Computed values

crystal, symmetry, case, method, remark, result, lab value
Cu2GeTe3 (copper germanium telluride), #44, "+2% equibiaxial strain in (010), other strain components zero", r2SCAN+SOC, -, electronic density of states near the Fermi level (within about 0.2 eV) 0.168 states/eV per atom; strain energy per atom 8.227 meV/atom; direction-averaged in-plane stress σip (positive for tension) 2.330 GPa, -
Ni5Co3, #10, -, DFT-PBEsol, -, electronic density of states near the Fermi level (within about 0.4 eV) 1.171 states/eV per atom; spin polarization near the Fermi level -66.20 %; Hill shear modulus 120.8 GPa; Hill-averaged Young's modulus 309.6 GPa; maximum spin magnetic moment on a single atom 1.707 μ_B; VRH Poisson's ratio 0.281, -
CaMoO4 (calcium molybdenum oxide), #13, -, GW (G0W0 from HSE06), -, theoretical VBM–CBM gap 5.28 eV, "CaMoO4 (I41/a): band gap 3.87 eV (powder, optical band gap)"
ordered Mg0.6Zn0.2Cd0.2, #8, -, PET-MAD-S 1.6 (machine-learned potential), doubtful: the cell and its end members may not have kept one structure, "E_mix (ref. Mg3Zn2 and Mg3Cd2, both Immm) 9.972 meV/atom", -
Al4GaInN6, #156, -, DFT-PBEsol, -, elastic stiffness coefficient c13 100.3 GPa; elastic stiffness coefficient c33 359.2 GPa; elastic stiffness coefficient c44 82.53 GPa; VRH Poisson's ratio 0.274; Vickers hardness predicted by an empirical model 14.80 GPa; polycrystalline longitudinal elastic wave velocity vl 8.300 km s⁻¹, -
Ga2ZnBaGe, #119, -, DFT-PBEsol, -, electrical resistivity at 300 K 38.0 μΩ cm, -
Ag5Cu3, P4/mmm, -, r2SCAN+D3(BJ), -, electronic density of states near the Fermi level (within about 0.2 eV) 0.265 states/eV per atom, -
GaCo2Cr, #139, -, DFT-PBEsol, -, electronic density of states near the Fermi level (within about 0.4 eV) 0.976 states/eV per atom; spin polarization near the Fermi level 82.55 %; highest zone-center phonon frequency of the computed cell 282.5 cm-1; maximum spin magnetic moment on a single atom 1.498 μ_B, -
Cd6S5Se, #164, -, DFT-PBEsol, -, bulk elastic modulus 82 GPa, -
GaTiSi, #63, under 9 GPa pressure, DFT-r2SCAN, -, lattice parameter a 3.586 Å; unit cell dimension b 13.19 Å; unit cell dimension c 3.557 Å; ρ 5.750 g/cm3; average distance from each atom to its closest neighbor 2.508 Å; shortest Ga nearest-neighbour distance 2.526 Å, -
ZnAgCu2, #123, -, DFT-HSE06, without LO-TO splitting, highest-frequency Γ mode without LO–TO splitting 193 cm-1, -
Ir3Nb2, #71, -, MACE-MPA-0 (machine-learned potential), -, formation enthalpy -0.45 eV per atom, -
BaCuSi, P-6m2, -, PET-OMat-S (machine-learned potential), -, mean atomic volume 25.4 Å³/atom, -
CaMg2Cd2, I4/mmm, -, DFT-r2SCAN, -, electronic density of states near the Fermi level (within about 0.2 eV) 0.531 states/eV per atom, -
Cl3F, Cmc21, -, rVV10, -, theoretical VBM–CBM gap 1.89 eV, -
SrTiIrGa, F-43m, -, MACE-MPA-0 (machine-learned potential), -, mean atomic volume 18.1 Å³/atom, -
Ba3Mn2O8 (barium hypomanganate), #166, -, DFT-PBEsol, -, theoretical VBM–CBM gap 0.99 eV, -
Ni2CaLa2, #65, -, DFT-PBEsol, -, mean atomic volume 25.4 Å³/atom, -
CaBa2Se3, #164, -, N12, -, total (electronic + ionic) dielectric constant 14.5, -
Hg3Se2Te, #5, -, DFT-r2SCAN, -, mean atomic volume 29.7 Å³/atom, -
Zn3S2Se, #160, -, DFT-r2SCAN, -, theoretical VBM–CBM gap 2.17 eV, -
PtIrRuV, #47, -, r2SCAN-L, -, formation enthalpy -0.39 eV per atom, -
BeCa2N2, #139, -, DFT-HSE06, -, theoretical VBM–CBM gap 2.02 eV, -
Ir7Ag, #123, "-1.5% equibiaxial strain in (110), other strain components zero", PET-OMat-S (machine-learned potential), without LO-TO splitting, highest-frequency Γ mode without LO–TO splitting 212 cm-1, -